Computed values

C15 ZrZn₂ (Fd3̄m) by DFT (PBE) → mass density 7.273 g/cm3, average distance from each atom to its closest neighbor 2.767 Å, unit-cell edge length a 7.401 Å, average distance from the Zn site to its 6 nearest neighbors 2.617 Å [experiment: density 7.16 g/cm³ (cubic), a = 7.41 Å (cubic)]
HfNbO4 (R-3m) by DFT (PBE) → DOS within ~0.2 eV of EF 1.009 states/eV per atom
GeS₂ (I4̄2d), on the lattice of SiS2 by HSE06@PBE → calculated smallest valence-to-conduction band gap at the same k-point 3.275 eV
WMoTe4, sheet, +1.6% biaxial strain in its plane by Stillinger-Weber (force field) → elastic strain energy 6.014 meV per atom, avg. in-plane σ2D (tension > 0) 1.579 N/m
Sr₂RuSnO₆ (C2/m) by DFT-LDA → total magnetic moment per atom 0.20 Bohr magnetons per atom
NaCl-type CuO by SevenNet-0 (machine-learned potential) → V/N 9.5 Å³/atom [experiment: CuO (C2/c): volume 9.85 Å³/atom (diffraction)]
TiS₂, 2D sheet by DFT-LDA → DOS within ~0.2 eV of EF 0.137 states/eV per atom
CuCrAsCl (R3m) by DFT (PBE) → conduction-band effective mass 0.90 m0
TaWMoS₆, 2D sheet, -1.2% biaxial strain in its plane by DFT (PBEsol) (remark: without LO-TO splitting) → ω_max(Γ) 434 cm-1
Al2CO (P-6m2) by SevenNet-0 (machine-learned potential) → formation enthalpy -1.24 eV/atom
GaBC (P6̄m2) by rev-vdW-DF2 → calculated E_gap 0.00 eV
Ti₂HfCN₂ (P3m1) by TPSS → formation enthalpy -1.56 eV/atom
HfNbC₂ (P4/mmm) by DFT (PBE) (remark: without LO-TO splitting) → ω_max(Γ) 619 cm-1
BaNi2P2O8 (R-3) by CHGNet 0.3.0 (machine-learned potential) → V/N 12.6 Å³/atom [experiment: volume 11.98 Å³/atom (173 K, diffraction)]
LiAuS (P6₃/mmc) by BLYP (remark: without LO-TO splitting) → ω_max(Γ) 136 cm-1
Zn4S2SeTe (P3m1) by DFT (PBE) → polycrystalline shear modulus in the Voigt-Reuss-Hill approximation 27.60 GPa, Young's modulus (Voigt–Reuss–Hill average) 71.26 GPa, C11 95.47 GPa, C12 40.91 GPa, C13 31.42 GPa
MoSi2-type FeAl2 (I4/mmm) by DFT (PBEsol) → mass density 4.872 g/cm3, average distance from each atom to its closest neighbor 2.467 Å, unit-cell edge length a 2.971 Å, lattice constant c 8.478 Å, average distance from the Fe site to its 14 nearest neighbors 2.680 Å [experiment: a = 3.031, c = 8.496 Å (powder XRD)]
B₂NAs (Amm2) by PET-OMat-S+D3(BJ) (machine-learned potential) → V/N 13.0 Å³/atom
MoTiTe₄ (P4/mmm) by hybrid DFT (HSE06) → maximum local spin moment 1.892 μB
RuCoPtSi₆ (Imm2), +0.5% biaxial strain in the (100) plane by DFT (PBE) → longest center-to-vertex distance in the Ru coordination polyhedron 2.464 Å, strain along the (100) plane normal -0.645 %
CsRb3Se6 (Cm) by HSE06@PBE → calculated smallest valence-to-conduction band gap at the same k-point 1.539 eV
rock-salt BaS (Fm3̄m) by DFT (PBE) → calculated E_gap 2.17 eV [experiment: band gap 3.78 eV (rock salt, indirect)]
MoC (P4/nmm), at 10 GPa by DFT (r2SCAN) → DOS within ~0.2 eV of EF 0.479 states/eV per atom, average vF 6.495 10⁵ m/s, enthalpy per atom referenced to the NiAs-type polymorph 117.3 meV per atom
CsLuAg₈Sb₄ (C2/m) by DFT (PBE) → calculated E_gap 0.00 eV
SnPb₆Ge₇ (C2) by DFT (r2SCAN) → calculated E_gap 0.00 eV
NbMo₃S₈ (P6̄m2), +1.5% biaxial strain in the (0001) plane by PBE+D3(BJ) → unit-cell edge length a 3.233 Å, lattice constant c 23.87 Å, mass density 4.898 g/cm3, average distance from each atom to its closest neighbor 2.426 Å, minimum first-shell distance around Nb 2.451 Å, longest center-to-vertex distance in the Nb coordination polyhedron 2.451 Å
ZrGeSiO₆ (P2) by DFT (r2SCAN) → V/N 18.2 Å³/atom
fcc Fe (Fm3̄m) by MACE-MPA-0 (machine-learned potential) (remark: not the ground state) → polycrystalline shear modulus in the Voigt-Reuss-Hill approximation 75.59 GPa, Young's modulus (Voigt–Reuss–Hill average) 162.3 GPa, C11 113.7 GPa, C12 38.24 GPa, C44 120.0 GPa, Poisson's ratio (Hill) 0.073 [experiment: Young's modulus 120 GPa (austenite (fcc), 1185 K, dynamic technique), C11 154 GPa (γ (fcc), single crystal, 1428 K, adiabatic, approximate), C12 122 GPa (fcc, 1428 K), C44 77 GPa (fcc, 1428 K); Fe (cubic): Poisson's ratio 0.2945 (298 K); Fe (α bcc, Im-3m): shear modulus 82 GPa]
HfNbSi₂O₈ (P2) by DFT (PBE) (remark: doubtful) → DOS within ~0.4 eV of EF 0.310 states/eV per atom
Si3GeSn2 (Imm2) by hybrid DFT (HSE06) → calculated smallest valence-to-conduction band gap at the same k-point 1.266 eV
WO₃ (P4/nmm) by DFT-LDA → energy relative to the P6/mmm phase -35.39 meV per atom
YNbO₄ (P4̄m2), at 20 GPa by SCAN (remark: doubtful) → conduction-band effective mass 0.90 m0